Computed values

With HSE06, we obtain for CaCuFeGe2 [I-4m2, tetragonal] (under biaxial strain of +2.4% in the (001) plane) (remark: not the ground state) a net magnetic moment μ of 0.58 μB per atom.
With HSE06, we obtain for Ni3Fe [Pmmn] a net magnetic moment μ of 1.38 μB per atom. In experiments on Fe0.25Ni0.75 (Pm-3m), the saturation moment per atom is 1.22 μB (single crystal, 300 K, atomically ordered, volume magnetization).
With r²SCAN50, we obtain for MgNiSn2O6 [R3, rhombohedral] (AFM stacking of FM (0001) layers) a net magnetic moment μ of 0.00 μB per atom.
Calculations on ZrIrCo4 [F-43m, cubic] with OFR2 yield a net magnetic moment μ of 1.03 μB per atom.
Calculations on B20 MnSi with r2SCAN yield a net magnetic moment μ of 0.99 μB per atom. In experiments on it, the saturation moment per atom is 0.2 μB (below Curie temperature).
Calculations on CrSn2O6 [P4_2/mnm, tetragonal] with PBEsol+SOC yield a net magnetic moment μ of 0.22 μB per atom.
Calculations on SrGdF5 [P4/mmm, tetragonal] with HSE06 yield a net magnetic moment μ of 1.00 μB per atom.
Calculations on PbVS3 [Cmc2_1, orthorhombic] (AFM stacking of FM (001) layers) with LC-ωPBE yield a net magnetic moment μ of 0.00 μB per atom.
With LDA, we obtain for rock-salt NiO (under biaxial strain of -0.8% in the (001) plane) (remark: not the ground state) a net magnetic moment μ of 0.00 μB per atom.
Calculations on InMn2Rh3 [P4/mmm, tetragonal] (-0.8% uniaxial strain parallel to [001]) with PBEsol yield a net magnetic moment μ of 1.37 μB per atom.
Calculations on CoFe2Si [Fm-3m] with BEEF-vdW yield a net magnetic moment μ of 1.22 μB per atom. When CoFe2Si (Fm-3m) is measured, the saturation moment per atom is 1.3 μB (polycrystal, 1.8 K, SQUID saturation magnetization).
Calculations on Fe2CoNi [P4/mmm, tetragonal] (same cell size and shape as Fe2NiPt) with SCAN+rVV10 yield a net magnetic moment μ of 2.05 μB per atom.
Calculations on Hf3Zr2MnGaSb2 [Amm2] (spins ferromagnetic) with TPSS yield a net magnetic moment μ of 0.37 μB per atom.
Calculations on Ta5Mn4Fe [P4/mmm, tetragonal] (under 16 GPa pressure) with PBEsol+SOC yield a net magnetic moment μ of 0.06 μB per atom.
Calculations on Fe4PdAl5 [P4/mmm] with PBEsol yield a net magnetic moment μ of 0.20 μB per atom.
Calculations on Cr2NiCu [P4/mmm] (on the lattice of Cr2PtCu) with PBEsol yield a net magnetic moment μ of 0.00 μB per atom.
With SCAN+rVV10, we obtain for SrFeAl2 [Cmcm, orthorhombic] (remark: not the ground state) a net magnetic moment μ of 0.55 μB per atom.
With optB88-vdW, we obtain for VFePdNi [P2/m, monoclinic] (same cell size and shape as MnFePdNi) a net magnetic moment μ of 0.58 μB per atom.
With AM05, we obtain for Cs2CrClBr5 [I4mm, tetragonal] (under biaxial strain of -2.4% in the (001) plane) a net magnetic moment μ of 0.25 μB per atom.
Calculations on Mn2CoGe [P4/mmm, tetragonal] (under biaxial strain of +3% in the (001) plane) with LDA yield a net magnetic moment μ of 1.51 μB per atom. Measurements on unstrained Mn2CoGe (F-43m) find a saturation moment per atom of 0.7475 μB (polycrystal, 5 K, SQUID).
With LDA, we obtain for Co2PtCu [P4mm] a net magnetic moment μ of 0.84 μB per atom.
With MS1, we obtain for orthorhombic MnCoSi [Pnma, orthorhombic] (under biaxial strain of +2% in the (001) plane) a net magnetic moment μ of 1.28 μB per atom.
Calculations on C4H10Br2CuN10 [P-1, triclinic] with r²SCAN+rVV10 yield a net magnetic moment μ of 0.04 μB per atom.
Calculations on Y6FeSb2 [P-62m] with HSE06 yield a net magnetic moment μ of 0.07 μB per atom.
With BEEF-vdW, we obtain for Y2Co2In [Immm] a net magnetic moment μ of 0.15 μB per atom.
With GAM, we obtain for Mn3FePt4 [P2/m, monoclinic] a net magnetic moment μ of 2.10 μB per atom.
With r2SCAN, we obtain for Co7Ir [P4/mmm, tetragonal] (remark: doubtful: it relaxed to a cell whose proportions differ from the given one's by over 8%) a net magnetic moment μ of 1.82 μB per atom.
With rVV10, we obtain for C8H5NiS5 [P2_1, monoclinic] (under 6 GPa pressure) a net magnetic moment μ of 0.05 μB per atom.
Calculations on C14H24N2NiO15P4 [C2/c, monoclinic] (under 2 GPa pressure) with HSE06+SOC yield a net magnetic moment μ of 0.03 μB per atom.
Calculations on CrPd9Ag2 [P4/mmm] (spins alternating (100) planes) with r2SCAN (remark: doubtful) yield a net magnetic moment μ of 0.00 μB per atom.
With SOGGA, we obtain for Ti2Cu3 [P4/nmm] (+3.38% shear strain between [100] and [001]) a net magnetic moment μ of 0.06 μB per atom.
With r2SCAN, we obtain for FeCo3Ni3 [P6_3/m, hexagonal] ((0001) in-plane biaxial strain of -3.6%, no out-of-plane cell relaxation) a net magnetic moment μ of 1.40 μB per atom.